evGW0@r²SCAN run on B4N3P [Cm], (001) biaxial strain, ε = -1.5% finished: theoretical smallest valence-to-conduction band gap at the same k-point = 2.118 eV
revM11 run on wurtzite BeO [P63mc] finished: theoretical smallest valence-to-conduction band gap at the same k-point = 15.72 eV [expt.: band gap 10.6 eV (wurtzite)]